Calculated properties

We ran PBE0 on wurtzite BeO (P63mc, hexagonal) and found that its unit-cell parameter a is 2.686 Å and its c lattice constant is 4.360 Å. Measurements on it find a = 2.7, c = 4.38 Å (wurtzite).
When Ta2ZnO6 (P42/mnm, tetragonal) is calculated with r²SCAN+D4, the unit-cell parameter a is 4.729 Å and the c lattice constant is 9.179 Å.
When LiOH (P4/nmm, tetragonal) is calculated with r2SCAN, the mean atomic volume is 8.8 Å³ per atom. Experimentally, it has a volume of 9.08 Å³/atom (diffraction).
We ran PBE on γ-AlTi and found that its mean atomic volume is 16.2 Å³ per atom.
We ran LAK on W5B21 (P63/m, hexagonal) and found that its bulk elastic modulus is 289 GPa.
We ran HSE06 on Al2Fe3Si3O12 (Ia-3d, cubic) and found that its mean atomic volume is 9.6 Å³ per atom. In the lab, Al2Fe3Si3O12 (Ia-3d) shows a volume of 9.54 Å³/atom (100 K, diffraction).
We ran BLYP on EuK2GeSe5 (P21/c, monoclinic) (remark: it relaxed far from the starting structure) and found that its mean atomic volume is 32.7 Å³ per atom. Experimentally, it has a volume of 29.22 Å³/atom (167 K, diffraction).
We ran HSEsol on Rb4GeP4S12 (C2/c, monoclinic) and found that its mean atomic volume is 27.7 Å³ per atom. Experiment gives it a volume of 27.35 Å³/atom (293 K, diffraction).
We ran RPBE on VOCl (Pmmn) (remark: it relaxed far from the starting structure) and found that its unit-cell parameter a is 3.391 Å, its unit cell dimension b is 3.796 Å and its c lattice constant is 9.465 Å. Experimentally, it has a = 3.78, b = 3.3, c = 7.91 Å (orthorhombic layered oxyhalide (FeOCl type), on the paper's own axes).
We ran revPBE on B2 AlSc (Pm-3m, cubic) and found that its unit-cell parameter a is 3.402 Å. In experiments on it, a = 3.45 Å (CsCl type, 298 K).
We ran r²SCAN+D3 on zinc-blende InP and found that its clamped-ion dielectric permittivity ε(∞) is 9.59. Measurements on it find an electronic permittivity of 9.52 (single crystal, optical value extrapolated to zero energy).
We ran rev-vdW-DF2 on hauerite (MnS2) (Pa-3) and found that its net magnetic moment μ is 0.33 μB per atom.